First-principles data

Task: estimate the r2SCAN+D3(BJ) result for Kr (space group Im-3m) (at 2 GPa).
Answer: computed smallest direct gap 8.220 eV
Measurements on Kr (Fm-3m) at ambient pressure find a band gap of 11.6 eV (exciton series limit in absorption and reflection).

Q: What does optB86b-vdW+U give for C10HgMn2O10 (space group P-1) (+4.5% biaxial strain in the (010) plane)?
A: The computed smallest direct gap is 2.773 eV.

Task: estimate the DFT (r2SCAN) result for LiInO2 (space group R-3m).
Answer: computed smallest direct gap 2.433 eV

Q: What does evGW0@r2SCAN give for a two-dimensional (2D) nanosheet of PbFBr?
A: The computed smallest direct gap is 5.855 eV.